compound, symmetry, case, functional, volume per atom [Å^3/atom], lab value
chalcopyrite CdSnSb2, -, ε_biax = +2.4% in the (100) plane, PET-MAD-S 1.6+D3(BJ) (machine-learned potential), 35, -
tetragonal La2IrCuC, P4/mmm, -, HISS, 22, -
alpha-Sn, -, -, PET-OMAD-S (machine-learned potential), 35, volume 34.19 Å³/atom (diffraction)
hexagonal ZrCo3Si2, P6/mmm, -, DFT (PBEsol), 12, -
wulfenite (PbMoO4), I41/a, -, optB86b-vdW, 15, volume 14.90 Å³/atom (diffraction)
orthorhombic Hg4CdSe2Te3, Imm2, -, DFT (r2SCAN), 33, -
trigonal Hf3SSe4Te, P3m1, -, rVV10, 26, -
trigonal Cd2SeTe, P3m1, -, DFT (LDA), 30, -
monoclinic Sr3Ca3Pt3Ag2Au, C2, -, N12, 26, -
tetragonal SnTiGe2Te2, P4mm, +1.2% [001] uniaxial strain, DFT (LDA), 22, -
HfAl5, Cmmm, -, vdW-DF3-opt2, 17, -
tetragonal SrNi2Ge2, I4/mmm, -, r2SCAN+SOC, 18, -
Ga2BiAsO8, Cmmm, -, r2SCAN+D4, 10, -
ZrVRu2, P4/mmm, -, DFT (LDA), 15, -
MgTlAs, P4/nmm, -, DFT (r2SCAN), 26, -
BaAuSn, P-6m2, -, SevenNet-0 (machine-learned potential), 33, -
TbMnCoSi2, I-4m2, -, DFT (r2SCAN), 15, -
hexagonal NiSn, P63/mmc, -, optB88-vdW, 18, volume 18.18 Å³/atom (diffraction)
tetragonal Ti2ZnPb, P4/mmm, -, PET-MAD-S 1.6 (machine-learned potential), 18, -
TaNb5S6, P-31m, +2% biaxial strain in the (0001) plane, hybrid DFT (HSE06), 16, -
orthorhombic Bi2O2S, Pnnm, +0.5% [001] uniaxial strain, PET-MAD-S 1.6 (machine-learned potential), 18, -
GaAl3As3Sb, Cm, -, GFN1-xTB (tight binding), 23, -
tetragonal LaYO2Se, I4mm, -, r2SCAN+D3(BJ), 19, -
LuTlS2, R-3m, -, PET-OMAD-S (machine-learned potential), 24, -